First-principles data

| formula | symmetry | system | method | remark | result | measured |
|---|---|---|---|---|---|---|
| Bi2SiO5 | Cmc21 | - | GW (G0W0@HSE06) | - | strong optical absorption onset E_onset at 10 μm⁻¹ 5.836 eV; spectral reflectance at 589 nm 12.39 %; RI at 589 nm 2.087; k (589 nm) 0.000; RI at 193 nm 3.344; k (193 nm) 0.986 | - |
| Ba3NiO4 | R-3c | Se replacing Ni, 1 in 4 | revPBE0 | - | theoretical largest spacing between adjacent energy levels near the Fermi level 4.166 eV; theoretical energy gap between occupied and unoccupied states 4.166 eV; net μ_spin per cell 6 Bohr magnetons; largest local spin magnetic moment μ_spin 1.555 Bohr magnetons | - |
| Pd2AgAuSb8 | I4/mmm | - | PBEsol+DMFT | - | theoretical band gap E_g 0.0 eV | - |
| CuGeO3 | C2/m | sheet, 2 layers | r²SCAN+D3(BJ) | not the ground state | ionization potential 6.9 eV | - |
| Y2GaSi2 | - | (100) film, about 8 Å thick (on the ordered crystal's own axes), with La for the outermost Y | r2SCAN | - | theoretical band gap E_g 0.0 eV | - |
| MgLu2B6 | P6/mmm | - | PET-MAD-S 1.6 (machine-learned potential) | - | single-crystal elastic constant C44 128.7 GPa; highest Γ-point phonon frequency of the simulation cell 650.1 1/cm; Poisson's ratio (Hill) 0.140; longitudinal acoustic velocity (polycrystalline average) 6.454 km/s; v_t (polycrystal) 4.176 km/s; Θ_D (elastic) 620.8 K | - |
| beta-TeO3 | - | - | M06-SX | - | theoretical largest spacing between adjacent energy levels near the Fermi level 3.400 eV; theoretical energy gap between occupied and unoccupied states 3.400 eV | band gap = 3.25 eV (VF3-type rhombohedral (phase I, beta-TeO3), powder) |
| CdZn2Se3 | I-4m2 | neutral Zn on the Cd site, 30-atom cell, from the pure elements | PBEsol | - | ΔE_f -0.2 eV | - |